Simulation summary

1. orthorhombic CoIrRuW in Pmmm: DFT-r2SCAN phonon-limited resistivity at 300 K 10 μΩ cm
2. cubic tetranickel nitride, (001)-plane biaxial strain: +2.4%, cell clamped out of plane: CHGNet 0.3.0 (machine-learned potential) lowest optical phonon at the zone centre (negative if imaginary) -164.7 cm⁻¹
3. tetragonal GaAuS2 in I-42d: r2SCAN+SOC (remark: doubtful: the gap is so narrow that the bands may be inverted) mean electron mass 0.07 m_e
4. rhombohedral BiMn2S in R-3m: SevenNet-l3i5 (machine-learned potential) elastic constant C44 26.13 GPa, Poisson's ratio (Hill average) 0.387, longitudinal speed of sound in a polycrystal 3.585 km/s, transverse speed of sound in a polycrystal 1.540 km/s, elastic Debye temperature 198.3 K
5. TaW5 in P-1: DFT-PBEsol density of states within about 0.4 eV of the Fermi level 0.392 states/eV per atom
6. orthorhombic MgGeZn2S2O2 in Pmm2: DFT (LDA) energy of formation -1.3 eV/atom
7. tetragonal Sn3PtBa in I4mm: optB86b-vdW theoretical band gap 0.0 eV
8. zinc-blende cadmium(II) telluride in F-43m: PET-OMAD-S (machine-learned potential) bulk modulus 41 GPa; vs measured: bulk modulus = 42 GPa (zincblende, powder, high-pressure XRD)